Formula & Space group & Case & Theory & Remark & Result & experiment \\
\hline
Si$_{2}$GeSn & #42 & +1.5% [001] uniaxial strain & GFN1-xTB (tight binding) & - & volume per atom 26.0 Å^3/atom & - \\
PtK$_{2}$F$_{4}$Cl$_{2}$ & #139 & - & DD-RSH-CAM & - & theoretical E$_{g}$ 6.02 eV & - \\
Al$_{3}$CuNi$_{2}$ & #65 & - & EAM (force field) & without LO-TO splitting & maximum zone-center phonon frequency (no LO-TO splitting) 312 cm^-1 & - \\
Al$_{3}$P$_{2}$Bi & #115 & - & hybrid DFT (HSE06) & - & theoretical minimum direct band gap 0.797 eV; hole eff. mass (directional harmonic avg.) 0.300 m_e & - \\
KLi2F3 & Immm & - & DFT (r2SCAN) & - & theoretical E$_{g}$ 8.22 eV & - \\
CdAlSbSe & R3m & -3% biaxial strain in the (0001) plane, other dimensions held & CAM-B3LYP & - & lowest zone-center optical phonon frequency (negative if imaginary) 48.64 cm^-1 & - \\
Ga$_{2}$Ni$_{2}$Ge & #164 & - & DFT (r2SCAN) & - & phonon-limited basal-plane resistivity at 300 K 11.23 μΩ·cm; c-axis electron-phonon resistivity at 300 K 22.63 μΩ·cm; electron-phonon coupling strength λ 0.296; electronic MFP λ$_{e}$ (T = 300 K) 11.09 nm & - \\
BiSb$_{3}$S$_{6}$ & #8 & - & SCAN+rVV10 & - & ΔH$_{f}$ -0.30 eV/atom & - \\
AlNi$_{4}$As$_{3}$ & #187 & - & PBEsol+DMFT & - & largest persistent d-electron local moment in the paramagnet 0.073 μ_B; largest instantaneous d-shell magnetic moment 1.012 μ_B; quasiparticle mass renormalization 1.219 & - \\
AgRuSc$_{2}$C & #123 & - & DFT (PBEsol) & - & basal-plane ρλ 16.07 10⁻¹⁶ Ω m²; ρλ figure of merit for c-axis transport 10.15 10⁻¹⁶ Ω m²; Poisson's ratio (Voigt–Reuss–Hill average) 0.282; polycrystalline longitudinal sound velocity 6.020 km/s; transverse sound velocity v$_{t}$ of the polycrystalline aggregate 3.314 km/s; elastic Debye temperature θ$_{D}$ 438.2 K & - \\
GaMgLiO$_{3}$ & #44 & - & PET-OMat-S (machine-learned potential) & - & volume per atom 9.2 Å^3/atom & - \\
Al$_{2}$MoNaF$_{6}$ & #225 & - & DFT (r2SCAN) & - & maximum local spin moment 1.953 μ_B & - \\
MgSc3N & Pm-3m & - & PET-OMAD-S (machine-learned potential) & without LO-TO splitting & maximum zone-center phonon frequency (no LO-TO splitting) 427 cm^-1 & - \\
Bi$_{2}$Se$_{2}$Te & #71 & - & DD-r²SCANH & - & theoretical E$_{g}$ 0.81 eV & Bi2Se2Te (alloy, R-3m): band gap = 0.25 eV (ARPES at 10-80 K) \\
Sn$_{2}$Ca & #164 & +4.5% [11$\bar{2}$0] uniaxial strain & HISS & - & theoretical E$_{g}$ 0.00 eV & - \\
AlBN$_{2}$ & #6 & +1% [100] uniaxial strain & rVV10 & - & lowest zone-center optical phonon frequency (negative if imaginary) 273.8 cm^-1 & - \\
Rh$_{5}$Ta$_{3}$ & #65 & (001) biaxial strain, ε = -1.6% & DFT (r2SCAN) & - & lowest zone-center optical phonon frequency (negative if imaginary) 95.27 cm^-1 & - \\
GaCo$_{2}$Ru & #225 & - & hybrid DFT (HSE06) & - & volume per atom 12.7 Å^3/atom & - \\
SnMgGe$_{2}$O$_{6}$ & #146 & - & r²SCAN+rVV10 & - & ΔH$_{f}$ -1.91 eV/atom & - \\
ZnCu$_{2}$Mg$_{3}$ & #65 & cell parameters taken from Mg$_{3}$Au$_{2}$Zn & r²SCAN+SOC & - & density of states N(E) averaged over approximately E$_{F}$ ± 0.2 eV 0.292 states/eV per atom & - \\
PdPt2Cu & P4/mmm & - & EAM (force field) & - & volume per atom 13.9 Å^3/atom & - \\
CdBaO$_{2}$ & #166 & - & RPA@r²SCAN & - & ΔH$_{f}$ -1.95 eV/atom & - \\
BiSbOS2 & P4/nmm & - & HSE06+D3(BJ) & - & volume per atom 19.9 Å^3/atom & - \\
Hg$_{3}$SnMg$_{2}$Se$_{3}$Te$_{3}$ & #8 & - & PET-MAD-S 1.6 (machine-learned potential) & - & ΔH$_{f}$ -0.57 eV/atom & - \\
SnRuLa & #129 & - & DFT (r2SCAN) & - & electron-phonon resistivity at 300 K 110.9 μΩ·cm & - \\
MgSnN$_{2}$ (magnesium tin nitride) & #122 & -1% [100] uniaxial strain & hybrid DFT (HSE06) & - & theoretical minimum direct band gap 2.171 eV & unstrained MgSnN2 (alloy, Fm-3m): band gap = 2.3 eV \\
ZnCuNiMg & #216 & - & DFT (PBEsol) & - & volume per atom 12.9 Å^3/atom & - \\
ZnAu$_{2}$Ag$_{3}$ & #123 & - & PET-OMAD-S (machine-learned potential) & - & C11 104.2 GPa; C12 126.9 GPa; C13 122.4 GPa; C33 157.1 GPa; C44 44.54 GPa & - \\
TiSeTe & #164 & - & BEEF-vdW & - & lowest zone-center optical phonon frequency (negative if imaginary) 17.60 cm^-1 & - \\
CuAgZnGeS4 & I-4 & +3.38% shear strain between [110] and [001] & hybrid DFT (HSE06) & - & theoretical minimum direct band gap 1.602 eV; ΔE vs. the undeformed cell 2.648 meV/atom; shear component of the stress tensor 1.234 GPa & - \\
Pd$_{3}$CdCa$_{8}$ & #89 & - & DFT (r2SCAN) & - & ΔH$_{f}$ -0.43 eV/atom & - \\
ZnSrAs & #12 & - & WC & - & theoretical minimum direct band gap 0.766 eV & - \\